Computed values

L10 NiFe in P4/mmm by DFT-PBEsol → magnetic moment per atom 1.57 Bohr magnetons per atom; vs experimental value: NiFe (alloy, Fm-3m): saturation moment per atom 1.64 μB (magnetic induction)
LuScCu2O2Se2 in P4mm, -4.5% uniaxial strain along [110], other dimensions held by RS-DDH → calculated bandgap energy 2.17 eV
rhombohedral KNaSr2Cl6 in R3, -2.4% biaxial strain in the (10-10) plane, other dimensions held by DFT-PBEsol → m_e* 0.43 m_0
GaAlBP3 in Cm by GW (G0W0 from r2SCAN) → calculated lowest direct bandgap 2.055 eV
Rb3NbSe2Te2 in Fmm2 by DFT-HSE06 → heat of formation -1.08 eV atom⁻¹
triclinic HfZr2CrC4 in P1, P1 order by DFT-HSE06 (remark: doubtful: it includes the strain energy of another functional's geometry) → E − E(C2/m ordering) 28.59 meV per atom
rhombohedral In6GaP7 in R3 by evGW0@r2SCAN → calculated bandgap energy 1.53 eV
orthorhombic Ba6MgZn2In3 in Immm by PET-OMat-S (machine-learned potential) → volume per atom 38.0 Å³ per atom
monoclinic Al4SiS4 in Cc by DFT-r2SCAN → crystallographic density D_x 2.321 g/cc, average nearest-neighbor distance 2.229 Å, a 12.23 Å, b-axis length 10.61 Å, unit-cell edge length c 6.518 Å, lattice parameter β (conventional cell) 116.6 °
monoclinic La4Zn4Al3In in Pm, -2.25% uniaxial strain along [100], other dimensions held by DFT-r2SCAN → average nearest-neighbor distance 2.837 Å, shortest In–neighbor distance in the first coordination shell 2.730 Å, maximum distance from In to its first-shell neighbors 3.466 Å
tetragonal V5In4 in I4/mmm by DFT-r2SCAN → crystallographic density D_x 7.763 g/cc, average nearest-neighbor distance 2.743 Å, a 9.124 Å, unit-cell edge length c 3.669 Å, mean In-site bond distance (CN = 14) 3.052 Å
tetragonal AgGaTe2 (silver gallium telluride) in I-42d, -1% uniaxial strain along [110] by AM05 → calculated bandgap energy 0.42 eV; vs experimental value: unstrained AgGaTe2 (chalcopyrite, I-42d): band gap 1.32 eV (300 K)
tetragonal VMnFeGa in P4_222 by DFT-r2SCAN (remark: doubtful: the cell isn't fully relaxed) → magnetic moment per atom 1.00 Bohr magnetons per atom; vs experimental value: VMnFeGa (alloy, disordered L2_1-type Heusler, Fe/Mn mixed 50:50, Fm-3m): saturation moment per atom 0.23 μB (5 K, isothermal magnetization)
tetragonal Fe6CoPt2Ni in P4mm by DFT-PBEsol → heat of formation -0.06 eV atom⁻¹
Ga2S3 in I41md, -2% uniaxial strain along [001] by mBJ → calculated lowest direct bandgap 3.920 eV; vs experimental value: unstrained Ga2S3 (Cc): band gap 3.2 eV
HfRuRhIn in P4/nmm by DFT (LDA) (remark: doubtful) → electronic density of states near the Fermi level (within about 0.4 eV) 0.251 states/eV per atom
hexagonal Sc2Co3Si in P6_3/mmc by PBEsol+DMFT → largest lasting magnetic moment of any d shell in the paramagnetic regime 0.177 μB, max. instantaneous d moment 1.425 μB, quasi-particle mass in units of the bare band mass 1.341
tetragonal Ir2PtAl3 in P4/mmm by TPSS → calculated bandgap energy 0.00 eV
rhombohedral Ba3V2O8 (barium orthovanadate) in R-3m by evGW@r2SCAN → calculated lowest direct bandgap 7.413 eV; vs experimental value: optical gap 4.0 eV (rhombohedral, fundamental absorption boundary, optical absorption)
rhombohedral Pb2CGe in R3m, +0.75% uniaxial strain along [0001] by DFT-r2SCAN → a 4.084 Å, unit-cell edge length c 21.01 Å, crystallographic density D_x 8.191 g/cc, average nearest-neighbor distance 2.430 Å, shortest Ge–neighbor distance in the first coordination shell 2.666 Å, maximum distance from Ge to its first-shell neighbors 2.788 Å
orthorhombic ScAgHfSe4 in Imma by PET-OMat-S (machine-learned potential) → heat of formation -1.20 eV atom⁻¹
NdS3 in Cmcm, at 0.5 GPa by rev-vdW-DF2 → a 3.744 Å, b-axis length 23.10 Å, unit-cell edge length c 3.744 Å, crystallographic density D_x 4.933 g/cc, average nearest-neighbor distance 2.710 Å, shortest Nd–neighbor distance in the first coordination shell 2.773 Å
monoclinic UCu2P2O10 in C2/m by DFT-r2SCAN → volume per atom 13.1 Å³ per atom
tetragonal PoCl2 in P4/mmm, started as P4/mmm by DFT-r2SCAN → volume per atom 28.2 Å³ per atom; vs experimental value: PoCl2 (Pmmm): volume 23.77 Å³/atom (diffraction)
orthorhombic Zr2NbReS8 in Imm2, +0.75% uniaxial strain along [001] by r2SCAN+D3(BJ) → volume per atom 20.3 Å³ per atom
trigonal InZnVF6 in P312, spins alternating (10-11) planes by DFT-r2SCAN → crystallographic density D_x 3.965 g/cc, average nearest-neighbor distance 2.049 Å
tetragonal W2FePt9 in P4/mmm by PET-OMat-S (machine-learned potential) → elastic modulus C44 112.1 GPa, Poisson's ratio (Hill) 0.337, longitudinal sound velocity v_l (polycrystalline) 4.259 km/s, isotropic aggregate V_S 2.114 km/s, Debye temperature (elastic) 283.9 K
VMoCl6 in R-3 by DFT-PBEsol → heat of formation -1.04 eV atom⁻¹
Al3NbMo4 in P4/mmm, -0.5% biaxial strain in the (100) plane by PET-OMat-S (machine-learned potential) → energy difference ΔE with respect to the unstrained lattice 0.998 meV per atom, mean biaxial stress (tension positive) -1.982 GPa
orthorhombic WMn2AlB4 in Pmmm by BLYP → electronic density of states near the Fermi level (within about 0.2 eV) 0.412 states/eV per atom, spin polarization P close to the Fermi level 12.03 %, largest atomic spin magnetic moment 1.199 μB
monoclinic Hg3Zn2CdS3Se3 in Cm by DFT-r2SCAN → volume per atom 25.3 Å³ per atom
triclinic C10H12N2O8Te2 in P-1 by r2SCAN0 → calculated lowest direct bandgap 5.425 eV